Simulation summary

DFT (PBEsol) predicts that Ge3Sn in P-4m2, #115 has an atomic volume of 26 Å^3/atom.
DFT (PBE) gives AgIrW2 in Pmm2, #25 a B0 of 266 GPa.
DFT (PBEsol) predicts that Ag2Na2SeTe in P4mm, #99 has a lattice constant a of 4.344 angstrom, a lattice parameter c of 7.298 angstrom, a mass density of 5.646 g/cm³ and a ⟨dNN⟩ of 2.882 angstrom.
GFN1-xTB (tight binding) gives Co2NiPtSi4 in Pm, #6 (remark: doubtful: it relaxed to a cell whose proportions differ from the given one's by over 8%) a modulus of rigidity (Hill average) of 63.21 GPa, an E_VRH of 165.7 GPa, a Poisson's ratio (Hill) of 0.310, a longitudinal wave velocity of the polycrystalline aggregate of 5.548 km s⁻¹, an aggregate shear-wave velocity VS of 2.909 km s⁻¹ and a ΘD (elastic) of 407.4 K.
PET-OMAD-S (machine-learned potential) gives Mg2PdPt in C2/m, #12 an atomic volume of 16 Å^3/atom.
PBE+D3(BJ) gives HfSeTe in P-3m1, #164 a mass density of 8.010 g/cm³, a ⟨dNN⟩ of 2.748 angstrom, a lattice constant a of 3.739 angstrom, a lattice parameter c of 13.19 angstrom and a ⟨dNN⟩ (Hf site, 6-fold coordination) of 2.787 angstrom.
DFT (PBE) gives CuPt-ordered AsGa2P (biaxially strained by +2.25% in the (0001) plane) a lattice constant a of 4.067 angstrom, a lattice parameter c of 19.32 angstrom, a mass density of 4.417 g/cm³, a ⟨dNN⟩ of 2.431 angstrom, a shortest center-to-vertex distance in the P coordination polyhedron of 2.388 angstrom and a d_max from P to its first coordination shell of 2.460 angstrom.
DFT (PBEsol) gives RbLiBi2O6 in R32 an atomic volume of 14 Å^3/atom.
DFT (PBEsol) predicts that InP in I4/mcm has an atomic volume of 20 Å^3/atom. In the lab, InP (F-43m) shows a volume of 25.03 Å³/atom (diffraction).
MACE-MPA-0 (machine-learned potential) gives Ba2NbO6Ti in P4/mmm, #123 a modulus of rigidity (Hill average) of 87.57 GPa, an E_VRH of 221.7 GPa, a C11 of 285.7 GPa, a C12 of 96.84 GPa, a C13 of 98.71 GPa and a C33 of 263.3 GPa.
DFT-LDA predicts that CdSn3Cu2O6 in P4mm has a computed band gap of 0.0 eV.
DFT (PBEsol) predicts that Al2LiPd in Fm-3m, #225 has a minimum optical phonon frequency ω_min at the Γ point (imaginary modes negative) of 199.5 cm-1.
DFT (PBE) predicts that GaI3O9 in P63, #173 has a lattice constant a of 9.216 angstrom, a lattice parameter c of 5.469 angstrom, a mass density of 4.908 g/cm³, a ⟨dNN⟩ of 1.850 angstrom, a shortest center-to-vertex distance in the Ga coordination polyhedron of 2.006 angstrom and a d_max from Ga to its first coordination shell of 2.016 angstrom. As measured, it has a = 9.092, c = 5.286 Å (290 K, diffraction).
MACE-MPA-0 (machine-learned potential) predicts that As3B2In4Sb3 in C2, #5 (remark: without LO-TO splitting) has a highest phonon wavenumber at q = 0 (without LO–TO splitting) of 396 cm-1.
PET-MAD-S 1.6+D3(BJ) (machine-learned potential) gives N8Si3Zr3 in P-6, #174 an atomic volume of 13 Å^3/atom.
PBE0@PBE predicts that AsBrGa2 in R3m, #160 (at the lattice parameters of Ga2PBr) has a computed smallest direct gap of 2.186 eV.
PBE+D4 gives KHgBr3 in R-3c a computed smallest direct gap of 0.265 eV.
DFT-LDA gives AlCoRu in I4mm, #107 an average DOS within approximately ±0.2 eV of the Fermi level of 1.056 states/eV per atom, a mean Fermi velocity ⟨vF⟩ of 2.333 10⁵ m/s, a spin polarization near EF of -4.26 % and a max. atomic spin moment ms of 1.276 μ_B.
DFT (PBEsol) predicts that half-Heusler AuHoSn (biaxially strained by +2% in the (001) plane) has an atomic volume of 25 Å^3/atom. In the lab, unstrained AuHoSn (F-43m) shows a volume of 24.22 Å³/atom (diffraction).
r2SCAN meta-GGA predicts that Sn11VO24 in Pmm2 has a max. atomic spin moment ms of 0.311 μ_B.
LAK gives C7Si in P-43m, #215 an electron effective mass m* of 0.41 m_0.
r2SCAN meta-GGA gives BiGa3LiTl3 in P4mm, #99 (remark: doubtful: it includes the strain energy of another functional's geometry) a ΔHf of 0.0 eV/atom.
PBE0@PBE gives a free-standing 2D crystal of Ga5InTe6 (under an in-plane biaxial strain of -1.2%) a computed band gap of 2.7 eV.
rSCAN gives HfTiV2O8 in C222 a computed band gap of 0.0 eV.
PET-MAD-S 1.6 (machine-learned potential) predicts that C2SiZr in P63mc, #186 (remark: without LO-TO splitting) has a highest phonon wavenumber at q = 0 (without LO–TO splitting) of 828 cm-1.
optB88-vdW predicts that 2H-MoTe2 in P63/mmc (+0.75% biaxial strain in the (0001) plane) has a hole effective mass mh* harmonically averaged over directions of 1.262 m_0, a strain-induced change in total energy of 1.640 meV/atom and a mean in-plane normal stress in the tension-positive convention of 1.235 GPa.
HSE06@PBE predicts that layered cesium antimony iodide has a computed band gap of 2.0 eV. In experiments on Cs3Sb2I9 (P-3m1), the band gap is 2.05 eV (layered perovskite).
r2SCAN meta-GGA gives SiO2 in C2/c (-2.25% uniaxial strain along [100]) an atomic volume of 15 Å^3/atom. Experimentally, unstrained SiO2 (P3221) has a volume of 12.56 Å³/atom (diffraction).
DFT (PBEsol) gives O4TaV in I-4m2, #119 (ferromagnetic (101) sheets with alternating magnetization) a magnetic moment per atom of 0.0 μB per atom.
r2SCAN meta-GGA predicts that cubic strontium stannate in Pm-3m, #221 has an electron effective mass m* of 0.23 m_0.
DFT (PBE) gives magnesium zirconate in C2/m, #12 a computed smallest direct gap of 4.099 eV.
r2SCAN meta-GGA gives GaAl2N3 in Immm (-0.8% uniaxial strain along [100]) a hole effective mass mh* harmonically averaged over directions of 0.716 m_0.